Q: What does DFT (LDA) give for Ga$_4$C (P-43m)?
A: The ΔH$_f$ is 0.55 eV per atom.

Q: What does rVV10 give for AlB$_3$N$_4$ (Imm2)?
A: The ΔH$_f$ is -0.91 eV per atom.

Q: What does DFT (LDA) give for MoCu (R-3m) (remark: doubtful: it includes the strain energy of another functional's geometry)?
A: The ΔH$_f$ is 0.34 eV per atom.

Task: estimate the DFT-r2SCAN result for PdNiSi2 (P21/m) (remark: doubtful: it includes the strain energy of another functional's geometry).
Answer: ΔH$_f$ -0.47 eV per atom

Q: What does PET-OMat-S (machine-learned potential) give for Al$_2$Ni$_3$P (R-3m)?
A: The ΔH$_f$ is -0.48 eV per atom.

Q: What does DFT-PBE give for Pb$_2$SSe (C2/m)?
A: The ΔH$_f$ is -0.55 eV per atom.

Task: estimate the RPBE result for NiCu (Fdd2).
Answer: ΔH$_f$ 0.06 eV per atom

Task: estimate the DFT-r2SCAN result for GeBi$_2$Te$_4$ (I-4m2) (remark: doubtful: it includes the strain energy of another functional's geometry).
Answer: ΔH$_f$ -0.06 eV per atom
As measured, GeBi2Te4 (R-3m) has a formation enthalpy of -149.8 kJ/mol (powder, 298 K, EMF of concentration cells).

Q: What does DFT-PBE give for cubic antiperovskite Ti3TlN (remark: doubtful: it includes the strain energy of another functional's geometry)?
A: The ΔH$_f$ is -0.75 eV per atom.

Task: estimate the DFT-PBEsol result for ZrGe$_2$SiO$_8$ (Amm2) (remark: doubtful: it includes the strain energy of another functional's geometry).
Answer: ΔH$_f$ -2.31 eV per atom

Task: estimate the DFT-r2SCAN result for Ti2Ta2NbRu5 (P4/mmm) (remark: doubtful: it includes the strain energy of another functional's geometry).
Answer: ΔH$_f$ -0.53 eV per atom

Task: estimate the DFT-r2SCAN result for TaTiSi2 (Cmmm).
Answer: ΔH$_f$ -0.38 eV per atom

Q: What does DFT (LDA) give for RuMnO$_4$ (Cmmm) (remark: doubtful: it includes the strain energy of another functional's geometry)?
A: The ΔH$_f$ is -1.73 eV per atom.

Task: estimate the rVV10 result for WMoSe$_4$ (P-6m2).
Answer: ΔH$_f$ -0.52 eV per atom

Task: estimate the PBE+D3 result for In$_4$Al$_3$P$_3$As$_4$ (R3m) (remark: doubtful: it includes the strain energy of another functional's geometry).
Answer: ΔH$_f$ -0.35 eV per atom

Q: What does DFT (LDA) give for AuCNS (P6$_3$mc)?
A: The ΔH$_f$ is 0.44 eV per atom.

Q: What does DFT-r2SCAN give for Hf$_2$SnO$_6$ (Immm) (remark: doubtful: it includes the strain energy of another functional's geometry)?
A: The ΔH$_f$ is -3.10 eV per atom.

Q: What does DFT-r2SCAN give for B2 PdAl (Pm-3m)?
A: The ΔH$_f$ is -0.90 eV per atom.
When PdAl (phase not stated) is measured, the formation enthalpy is -39 kcal/mol (298 K).

Q: What does PBE+U give for Ba$_2$CoBiO$_6$ (I4/mmm)?
A: The ΔH$_f$ is -2.12 eV per atom.

Task: estimate the DFT-r2SCAN result for Tl3BiSe3 (R3m).
Answer: ΔH$_f$ -0.43 eV per atom

Q: What does PET-OMat-S (machine-learned potential) give for WPtSe$_4$ (P2/m) (remark: doubtful: it includes the strain energy of another functional's geometry)?
A: The ΔH$_f$ is -0.19 eV per atom.

Task: estimate the TPSS result for AuSn4 (Ccce) (remark: doubtful: it includes the strain energy of another functional's geometry).
Answer: ΔH$_f$ -0.11 eV per atom
Measurements on AuSn4 (η, PtSn4 type, Aea2) find a formation enthalpy of -39.5 kJ/mol.

Task: estimate the rSCAN result for a 2D form of GeBi$_2$SeTe$_3$.
Answer: ΔH$_f$ -0.22 eV per atom

Task: estimate the SevenNet-l3i5 (machine-learned potential) result for Cu$_6$InSn (P4/mmm).
Answer: ΔH$_f$ 0.02 eV per atom

Q: What does DFT-PBEsol give for In4P2AsSb (Pm)?
A: The ΔH$_f$ is -0.13 eV per atom.

Q: What does PET-OMAD-S (machine-learned potential) give for CdMgTe$_2$ (P3m1)?
A: The ΔH$_f$ is -0.60 eV per atom.

Task: estimate the MS2 result for A15 V$_3$Sb (Pm-3n) (remark: doubtful: it includes the strain energy of another functional's geometry).
Answer: ΔH$_f$ -0.32 eV per atom

Q: What does WC give for CrTiWN$_3$ (P-3m1) (remark: doubtful: it includes the strain energy of another functional's geometry)?
A: The ΔH$_f$ is -1.06 eV per atom.

Q: What does DFT-PBE give for MgNiO$_2$ (R-3m) (remark: doubtful: it includes the strain energy of another functional's geometry)?
A: The ΔH$_f$ is -1.61 eV per atom.

Q: What does DFT-PBE give for PdNi$_6$Al (P4/mmm) (remark: doubtful: it includes the strain energy of another functional's geometry)?
A: The ΔH$_f$ is -0.18 eV per atom.

Task: estimate the DFT-PBEsol result for SrSO$_3$ (P2$_1$/m).
Answer: ΔH$_f$ -2.31 eV per atom
In experiments on SrSO3 (phase not stated), the formation enthalpy is -1177 kJ/mol (298 K).

Task: estimate the PW91 result for Al$_8$C$_3$Sn$_3$ (C2/m) (remark: doubtful: it includes the strain energy of another functional's geometry).
Answer: ΔH$_f$ 0.21 eV per atom